Calculated properties

monoclinic O6Si2SnZn (C2/c, no. 15), (100) plane strained biaxially by +1.5% by CHGNet 0.3.0 (machine-learned potential) => strain energy Es 1.551 meV per atom, average of the two in-plane principal stresses (tension taken as positive) 1.085 GPa
cubic Hf2O6PbSr (Fm-3m, no. 225), constrained to the PbSrTi2O6 lattice by LDA+U => calculated bandgap 3.57 eV
rhombohedral MnTe2Zn (R-3m, no. 166), uniaxially strained by +2.4% along [0001], zero transverse strain by CHGNet 0.3.0 (machine-learned potential) => strain energy Es 1.740 meV per atom, axial stress under uniaxial loading (tensile positive) 0.911 GPa
cubic C6CdCs2FeN6 (Fm-3m, no. 225) by TPSS (remark: doubtful: it includes the strain energy of another functional's geometry) => ΔHf -0.20 eV atom⁻¹
trigonal MoS10Sn4 (P-3m1, no. 164), P = 6 GPa by r2SCAN+rVV10 (remark: doubtful: the average over energy may be far from the value at the Fermi level itself, and can even change the other way) => electronic DOS in a window of about ±0.4 eV centered on the Fermi energy 0.168 states/eV per atom
CdI2-type hafnium diselenide, (0001) plane strained biaxially by +3% by GW (G0W0 from PBE) => calculated bandgap 1.03 eV; vs observed: unstrained HfSe2 (P-3m1): band gap = 1.1 eV
trigonal Se5Te3W4 (P3m1, no. 156) by LDA (remark: doubtful: it includes the strain energy of another functional's geometry) => ΔHf -0.36 eV atom⁻¹
tetragonal MoO12Se3 (P4mm, no. 99) by PBE => average volume per atom 15.9 Å3/atom
cubic Al12Dy4Mn (Im-3m, no. 229) by PBE => average volume per atom 18.9 Å3/atom
orthorhombic BaO6PbSn2 (Amm2, no. 38), (001) plane strained biaxially by +2% by PBE => calculated direct band gap 1.006 eV
PbSnC2 (P3m1) by PBEsol => lowest optical-branch frequency at the BZ center (negative for an imaginary mode) 53.29 cm-1
monoclinic CrN7Ti3Zr3 (Cm, no. 8) by r2SCAN => electronic DOS in a window of about ±0.4 eV centered on the Fermi energy 0.374 states/eV per atom, spin polarization near the Fermi level -2.99 %, highest spin magnetic moment among all atomic sites 2.896 Bohr magnetons
orthorhombic Co2FeNi (Cmmm, no. 65), (001) plane strained biaxially by -0.5% by PBE => average volume per atom 11.0 Å3/atom
tetragonal O8TiZr3 (I-42m, no. 121), (001) plane strained biaxially by +1.5% by r2SCAN (remark: doubtful) => directional harmonic mean hole mass ⟨1/mh*⟩⁻¹ 1.749 m0
orthorhombic MnSn2Zr (Pmm2, no. 25), magnetic moments reversed on every other (100) plane by PBEsol => average volume per atom 20.3 Å3/atom
cubic aluminum nitride (Fm-3m, no. 225) by LDA => mean clamped-ion dielectric constant 4.954, long-wavelength refractive index n∞ averaged over polarisation directions 2.226, refractive index difference ne − no 0.000; vs observed: AlN (P63mc): electronic permittivity = 4.6, refractive index = 2.1